DFT results

CsTl$_2$LaBr$_6$ [R3] was studied in HSE, where its calculated E$_{gap}$ equals 4.60 eV.

Within HSE, InTe (indium monotelluride) [P6$_3$/mmc] is found to have a calculated E$_{gap}$ of 0.00 eV. Experimentally, InTe (tetragonal TlSe-type, I4/mcm) has a band gap of 0.4 eV (77 K, scanning tunnelling spectroscopy).

Ra$_4$ScWReO$_{12}$ [R3m] was studied in r²SCAN, where its calculated E$_{gap}$ equals 2.35 eV.

Within HSE, La$_3$CuSnS$_7$ [P6$_3$] is found to have a calculated E$_{gap}$ of 2.87 eV.

Within HSE, CsCeSnSe3 [P21/m] is found to have a calculated E$_{gap}$ of 1.58 eV.

EuMgGe [Pnma] was studied in HSE, where its calculated E$_{gap}$ equals 0.00 eV.

Within HSE, pucherite (BVO) is found to have a calculated E$_{gap}$ of 3.73 eV.

Within HSE, Sr$_6$PN$_2$Cl$_3$ [C2/m] is found to have a calculated E$_{gap}$ of 2.58 eV.

hexagonal GaTe [P63/mmc] was studied in GW (G0W0@r²SCAN), where its calculated E$_{gap}$ equals 1.16 eV. In experiments on GaTe (P63/mmc), the smallest direct gap is 1.45 eV (film, optical transmission).

Within r²SCAN, Ni$_2$FeGa [P4/mmm] is found to have a calculated E$_{gap}$ of 0.00 eV.

Mg$_2$AgAl$_3$ [P6$_3$/mmc] was studied in r²SCAN, where its calculated E$_{gap}$ equals 0.00 eV.

K$_3$PmTm$_2$O$_6$ [C2/m] was studied in HSE (remark: 4f levels left out), where its calculated E$_{gap}$ equals 5.46 eV.

Within HSE, CuReF$_6$ [P$\bar{1}$] is found to have a calculated E$_{gap}$ of 2.18 eV.

tetragonal nickel rhodite was studied in HSE, where its calculated E$_{gap}$ equals 2.45 eV.

KCe$_2$Cl$_4$F$_3$ [Cmmm] was studied in r²SCAN+U, where its calculated E$_{gap}$ equals 2.03 eV.

NH$_4$ZrSnF$_7$ [Pmna] was studied in HSE, where its calculated E$_{gap}$ equals 5.22 eV.

BaPd$_2$Cu$_3$ [P6/mmm] was studied in r²SCAN, where its calculated E$_{gap}$ equals 0.00 eV.

Within HSE, Hg$_2$Ge$_2$AsP$_3$ [C2] is found to have a calculated E$_{gap}$ of 0.49 eV.

Within r²SCAN+rVV10, C$_8$H$_8$F$_6$N$_2$O$_4$S$_2$ [Cc] is found to have a calculated E$_{gap}$ of 4.80 eV.

Sr$_8$PdN$_4$ [R$\bar{3}$m] was studied in HSE, where its calculated E$_{gap}$ equals 0.00 eV.

Within r²SCAN, tetragonal Sc2Ru5ZnB2 [P4/mbm] is found to have a calculated E$_{gap}$ of 0.00 eV.

K$_2$YAcSe$_4$ [P2/m] was studied in r²SCAN+rVV10, where its calculated E$_{gap}$ equals 2.46 eV.

Ba$_2$BN$_2$Cl [I4$_1$32] was studied in HSE, where its calculated E$_{gap}$ equals 3.90 eV.

Within r²SCAN, FeNiRhCu [F-43m] is found to have a calculated E$_{gap}$ of 0.00 eV.

C$_6$H$_{14}$O [C2/m] was studied in HSE, where its calculated E$_{gap}$ equals 6.81 eV.

KIr$_2$O$_2$Cl$_6$ [Immm] was studied in r²SCAN+rVV10, where its calculated E$_{gap}$ equals 0.00 eV.

Rb$_2$K$_3$TlBr$_6$ [C2/m] was studied in HSE, where its calculated E$_{gap}$ equals 4.77 eV.

Within HSE, Rb$_3$NaCr$_2$Cl$_9$ [P$\bar{3}$m1] is found to have a calculated E$_{gap}$ of 0.50 eV.

Tl2(SeH)Cl [P21/m] was studied in HSE, where its calculated E$_{gap}$ equals 1.98 eV.

Within HSE, BaCu$_4$TiO(PO$_4$)$_4$ [P4/nmm] is found to have a calculated E$_{gap}$ of 4.14 eV.

Ba$_2$Pt$_9$Al$_{16}$ [Immm] was studied in r²SCAN, where its calculated E$_{gap}$ equals 0.00 eV.

NiPt$_8$Al$_2$ [C2/m] was studied in r²SCAN, where its calculated E$_{gap}$ equals 0.00 eV.